BiScS2(100) slab (space group No. 11) / DFT (r2SCAN) / surface energy: 0.39 J m-2
Ba3ZnO4 (space group R-3c) / DFT (r2SCAN) / ΔEf: -2.51 eV atom⁻¹
Hf3ZrO (space group No. 8) / DFT (r2SCAN) / magnetic moment per atom: 0.00 Bohr magnetons per atom
Mg2Si2As3P (space group No. 5), nickel substituting for silicon / r2SCAN, against HSE06's band edges / defect donor level below the conduction band edge: 1.48 eV / acceptor level above the VBM: 0.70 eV / min(ET − EV, EC − ET) for the deepest defect level: 0.70 eV / defect emission peak energy: 0.96 eV / defect capture barrier Eb (classical): 1.36 eV
CuSbS3 (space group P21/c) / hybrid DFT (HSE06) / ΔEf: -0.13 eV atom⁻¹
RhIn2 (space group P4/mmm) / DFT (r2SCAN) / ΔEf: -0.42 eV atom⁻¹
Th2S3-type titanium sesquioxide / r2SCAN+rVV10 / rigidity modulus: 167 GPa / Young's modulus: 415 GPa [expt.: Ti2O3 (R-3c): shear modulus = 94.5 GPa]
Pt7Sb (space group Fm-3m) / DFT (r2SCAN) / magnetic moment per atom: 0.00 Bohr magnetons per atom
InGe6Se8(0001) slab (space group No. 148) / RPBE / RPBE adsorption energy of H: -0.13 eV / ΔE_OH* (RPBE): 0.01 eV / H adsorption energy minus OH adsorption energy (RPBE): -0.14 eV
alpha-zinc pyrovanadate / DFT (r2SCAN) / bulk modulus: 62 GPa [expt.: bulk modulus = 58 GPa (powder, synchrotron XRD under pressure)]
Bi4O7(-112) slab (space group No. 2) / r2SCAN+rVV10 / ionisation energy I at the semilocal level: 6.22 eV / electron affinity at the semilocal level: 4.53 eV
InGaN2 (space group No. 33) / DD-r2SCANH with spin-orbit coupling / difference between the lowest direct and fundamental band gaps (E_dir − Eg) in DD-r2SCANH: 0.00 eV
Ti7AgAl24 (space group No. 123), compare: mixture / DFT (PBEsol) / V_PBEsol: 15.66 Å³ per atom / E_f (PBEsol): -0.343 eV atom⁻¹
Ti5RuNb18O36 (space group No. 1) / r2SCAN+U / calculated density: 5.47 g/cc / energy relative to competing phases: 74 meV atom⁻¹ / N(EF): 0.07 per eV per atom
Al4CON2 (space group No. 121) / DFT (r2SCAN) / elongation of the Wulff shape: 1.05 / Wulff shape flatness: 1 / area-weighted mean surface energy from the Wulff construction: 2.35 J m-2 / formation energy of a 5 nm nanoparticle: -1.298 eV atom⁻¹ / Wulff shape sphericity Ψ: 0.91
LaMo6Se4S4 (space group No. 1) / r2SCAN+rVV10 / rigidity modulus: 42 GPa / Young's modulus: 109 GPa